{"formula": "tetragonal Au3Mg", "sg": "I4/mmm", "xc": "r2SCAN", "volume [Å³ per atom]": 17.3, "measured": "Au3Mg (Cmcm): volume 16.92 Å³/atom (diffraction)"}
{"formula": "orthorhombic AlB3O6", "sg": "Imm2", "xc": "r2SCAN", "volume [Å³ per atom]": 14.3}
{"formula": "monoclinic Tl7O2F3", "sg": "Cm", "xc": "r2SCAN+rVV10", "volume [Å³ per atom]": 22.6}
{"formula": "RbCuZrS3", "sg": "Cmcm", "xc": "r2SCAN+rVV10", "volume [Å³ per atom]": 22.2}
{"formula": "tetragonal Mn3Ba2P2O2", "sg": "I4/mmm", "xc": "r2SCAN", "volume [Å³ per atom]": 18.7}
{"formula": "ilmenite-type MgSnO3", "sg": "R-3", "xc": "vdW-DF-cx", "volume [Å³ per atom]": 11.4}
{"formula": "monoclinic Pb6TlPd", "sg": "Cm", "xc": "r2SCAN", "volume [Å³ per atom]": 29.1}
{"formula": "Cs6Pd2Pt", "sg": "P-62m", "xc": "PBE", "volume [Å³ per atom]": 44.5}
{"formula": "cubic NiO", "sg": "Fm-3m", "xc": "r2SCAN", "volume [Å³ per atom]": 9.0, "measured": "volume 9.12 Å³/atom (diffraction)"}
{"formula": "Ra3BaSi2O4", "sg": "P21/m", "xc": "r2SCAN", "volume [Å³ per atom]": 24.2}
{"formula": "cubic InHfMn2", "sg": "Fm-3m", "xc": "r2SCAN", "volume [Å³ per atom]": 17.4}
{"formula": "orthorhombic PtKRbC2", "sg": "Pnma", "xc": "r2SCAN+rVV10", "volume [Å³ per atom]": 24.6}
{"formula": "orthorhombic Ca5Sb3", "sg": "Pnma", "case": "spin polarization neglected", "xc": "r2SCAN+rVV10", "volume [Å³ per atom]": 30.9, "measured": "Ca5Sb3 (P63/mcm): volume 31.02 Å³/atom (diffraction)"}
{"formula": "SrCaSi2O6", "sg": "Fm-3m", "case": "no spin", "xc": "r2SCAN", "volume [Å³ per atom]": 9.5}
{"formula": "hexagonal Ga2Ru", "sg": "P6222", "xc": "PBE", "volume [Å³ per atom]": 14.4}
{"formula": "monoclinic Te2S", "sg": "C2", "xc": "r2SCAN+rVV10", "volume [Å³ per atom]": 30.0}
{"formula": "monoclinic Sc4Lu3TlO12", "sg": "Pm", "xc": "HSE06", "volume [Å³ per atom]": 12.0}
{"formula": "rhombohedral SnMgF6", "sg": "R-3", "xc": "r2SCAN+rVV10", "volume [Å³ per atom]": 12.7}
{"formula": "orthorhombic PbNiSe2O6", "sg": "Cmc21", "xc": "r2SCAN+U", "volume [Å³ per atom]": 14.5, "measured": "volume 14.40 Å³/atom (293 K, diffraction)"}
{"formula": "tetragonal CaNaN", "sg": "P4/mmm", "xc": "r2SCAN", "volume [Å³ per atom]": 19.6}
{"formula": "tetragonal Ga2TeS2", "sg": "I41md", "xc": "r2SCAN+rVV10", "volume [Å³ per atom]": 25.4}
{"formula": "hexagonal AuNaTe", "sg": "P63/mmc", "case": "spin polarization neglected", "xc": "r2SCAN+rVV10", "volume [Å³ per atom]": 25.7, "measured": "AuNaTe (P63/mmc): volume 25.54 Å³/atom (diffraction)"}
{"formula": "stannite Cu2CdGeSe4", "sg": "I-42m", "xc": "r2SCAN", "volume [Å³ per atom]": 23.1}
{"formula": "orthorhombic La2Se2S", "sg": "Pnma", "xc": "HSE06", "volume [Å³ per atom]": 27.0}